Simulation summary

crystal; symmetry; lab value; method; remark; volume per atom [Å³ per atom]
Mg2CdSe2Te; Cmc21; -; DFT-r2SCAN; -; 29.2
TaNbAs2Se2; C2/c; -; TM; -; 18.5
Co2HfGe2; Fmmm; -; SevenNet-l3i5 (machine-learned potential); -; 14.6
WRh2Cu; I4/mmm; -; DFT-r2SCAN; -; 13.6
CaLa2ZrO6; P21/c; -; r2SCAN+D3(BJ)-ATM; -; 14.5
ScPt2Si; Cmcm; -; DFT-PBEsol; -; 15.6
Ta2V2CN3; P3m1; -; PET-OMat-S (machine-learned potential); -; 12.3
Hf2NiC; Cmcm; -; MACE-MPA-0 (machine-learned potential); -; 14.4
Hf3Ti2C2N3; Imm2; -; DFT-PBEsol; -; 10.9
Sc3BiS6; P21/m; -; DFT (LDA); -; 19.9
Sr2SnO4; Cmce; -; DFT-HSE06; -; 14.8
MgZrPt2; Cmcm; -; DFT-HSE06; -; 17.8
Ba2CaRuSe6; C2/m; -; PET-OMat-S (machine-learned potential); -; 28.2
Ta8Nb3; C2/m; -; DFT-PBEsol; -; 17.6
ordered PbSi0.5Ge3.5; Imm2; -; DFT-PBEsol; -; 25.6
CuAsSe2; Pnma; -; rVV10; -; 23.4
AuAlS2; C2/c; -; DFT-r2SCAN; -; 19.0
ordered In0.6Al0.4As0.2Sb0.8; C2; -; PET-OMAD-S+D3(BJ) (machine-learned potential); -; 29.8
BeS; P42/mnm; -; SevenNet-0 (machine-learned potential); -; 14.8
body-centered cubic Li; -; volume = 21.63 Å³/atom (293 K, diffraction); PET-OMat-S (machine-learned potential); -; 20.2
Co3NiCu4; Fmm2; -; DFT-PBEsol; -; 10.9
Sr4Te3; R-3m; -; PET-OMat-S (machine-learned potential); -; 42.0
FeIr4Zn; P4/mmm; -; MACE-MPA-0 (machine-learned potential); not the ground state; 14.1
Y3NiZn2Al3; P-62m; -; DFT-PBEsol; -; 19.0